HSE06 predicts that N₃TaZn₂ in Cmc2₁, #36 has a calculated band gap E_g of 3.6 eV. In the lab, N3TaZn2 (alloy, P63mc) shows a band gap of 2.4 eV (film, UV-Vis absorption).

PBEsol gives the (100) surface of Cd3S2Te in Imm2 (8.5 Å film) a calculated minimum direct band gap of 1.594 eV.

HSE06 predicts that As substituting for Ge (site 1 of 2) in SrLaIr4Ge4 in P4/mmm (1 in 16) has a density of states within about 0.4 eV of the Fermi energy of 0.291 states/eV per atom.

LDA predicts that the Ba₂Li₂PSb(112̄0) surface in P6̄m2, #187 (7.0 Å slab) (remark: doubtful: it includes the strain energy of another functional's geometry) has a surface energy σ of 0.8 J m⁻².

r2SCAN predicts that the C14 Laves phase LuRe₂(101̄0) surface (13.8 Å slab) has a density of states within about 0.2 eV of the Fermi energy of 0.681 states/eV per atom.

HSE06 predicts that Sn_Bi in BiNO₅Sr in P1, #1 (1 in every 4 substituted) has an energy of substitution of 0.3 eV.

r2SCAN gives the (100) surface of CaCuAl in I4/mmm (6.5 Å film) (remark: doubtful: it includes the strain energy of another functional's geometry) a surface energy σ of 1.0 J m⁻².

r2SCAN predicts that Fe_Cu (site 1 of 2) in BiCu₂La₃O₈ in P4mm, #99 (1 in every 4 substituted) has a lattice parameter a of 3.979 Å, a c lattice constant of 12.65 Å, a ⟨d⟩ from the doped site to its 4 NNs of 1.895 Å and a relative change in mean atomic volume of 0.608 %.

PBEsol gives NbW₆ in C2/m, #12 a density of states within about 0.4 eV of the Fermi energy of 0.414 states/eV per atom.

HISS gives the Ge₃Sn(100) surface in C2, #5 (4.2 Å slab, dangling bonds saturated with H) a calculated minimum direct band gap of 2.877 eV.

r2SCAN gives neutral vanadium on the Hf site in C₄HfTa₄V in R3̄m, #166 (40 atoms/cell) a density of states within about 0.4 eV of the Fermi energy of 0.366 states/eV per atom.

r2SCAN gives the Au₂MgMn(110) surface in P4/mmm, #123 (11.3 Å slab) a net spin moment of 1.1 μB per atom.

HSE06 predicts that Zr_Cu in stannite Cu₂HgSe₄Sn (1 in every 8 substituted) has a calculated ε(lowest unoccupied) − ε(highest occupied) of 0.000 eV.

HSE06 predicts that the Fe₅GeNi₆(001) surface in Immm, #71 (15.7 Å slab) (remark: doubtful: it includes the strain energy of another functional's geometry) has a surface energy σ of 2.3 J m⁻².

PBEsol+DMFT predicts that L12 FePt₃ (remark: not the ground state) has a largest paramagnetic-state d-shell local moment at long times of 2.937 μ_B and a largest instantaneous d-shell magnetic moment of 3.073 μ_B.

TASK gives the AlO₆Ta₂(100) surface in P4₂/mnm, #136 (9.3 Å slab) a VBM depth below vacuum of 4.7 eV.

HSEsol gives As₂BaCdSr in Cmc2₁, #36 a calculated minimum direct band gap of 1.122 eV and a m_h* (harmonic average over directions) of 0.281 mₑ.

PBEsol gives As₅B₄Ga in Imm2, #44 a lowest Γ-point phonon frequency excluding acoustic modes (imaginary reported as negative) of 74.57 cm^-1.

HSE06 predicts that the Br₃FrRb₂(101̄0) surface in P3̄m1, #164 (4.3 Å slab) has a mean nearest-neighbor separation of 3.232 Å, a film thickness (nucleus to nucleus) of 3.815 Å and a separation of the closest pair of atoms of 3.116 Å.

PBEsol predicts that the Al₃CuIr₂Ru₂(101̄0) surface in R3̄m, #166 (6.1 Å slab) has a workfunction of 4.7 eV.

PBEsol predicts that Fr2Na3I5 in C2/m has a lowest Γ-point phonon frequency excluding acoustic modes (imaginary reported as negative) of 28.35 cm^-1.

TASK predicts that a 2D sheet of CSi in R3m, #160 (2L) has a m_h* (harmonic average over directions) of 1.048 mₑ.

PBEsol predicts that Si_Ga (next to 8 Ga, 2 Mg and 2 Zn) in Ga₆MgZn in P4/mmm, #123 (1 in every 24 substituted) has a density of states within about 0.4 eV of the Fermi energy of 0.362 states/eV per atom.

HSE06 predicts that the Ir₂Zr(001) surface in I4₁/amd, #141 (12.3 Å slab) has a density of states within about 0.2 eV of the Fermi energy of 0.552 states/eV per atom.

HSE06 gives the Pb₆STe₅(101̄0) surface in P3̄m1, #164 (3.9 Å slab) a mean nearest-neighbor separation of 2.935 Å, a film thickness (nucleus to nucleus) of 4.043 Å and a separation of the closest pair of atoms of 2.861 Å.

PET-OMAD-S (machine-learned potential) gives Ag₂Br₂Cl₃Cs₃ in I4/mmm, #139 a ΔE_f of -1.4 eV atom⁻¹.

r2SCAN+rVV10 predicts that Al_Ge in GeSb₄Se₄ in P3̄m1, #164 (25% Al-doped) has a calculated ε(lowest unoccupied) − ε(highest occupied) of 0.000 eV.

r2SCAN predicts that Al_Cd (site 1 of 2) in Cd₂MgO₅Zn₂ in Cm, #8 (1 in every 10 substituted) has a lattice parameter a of 11.09 Å, a b-axis lattice constant of 3.341 Å, a c lattice constant of 8.217 Å, a ⟨d⟩ from the doped site to its 4 NNs of 1.796 Å and a relative change in mean atomic volume of -1.563 %.

optPBE-vdW gives W_Au in Au₂Ti in I4/mmm, #139 (1 in every 18 substituted) (remark: doubtful: it includes the strain energy of another functional's geometry) an energy of substitution of 1.4 eV.

HSE06 predicts that the CoFe₇(100) surface in I4/mmm, #139 (5.9 Å slab) has a calculated band gap E_g of 0.0 eV.

WC predicts that neutral In_Ru in In₃RuY₂ in P6₃/mmc, #194 (36 atoms/cell) has a density of states within about 0.4 eV of the Fermi energy of 0.584 states/eV per atom.

PBEsol+D3 gives the BaBiFMg(100) surface in P4/nmm, #129 (9.3 Å slab) an E_vac − E_CBM of 1.8 eV.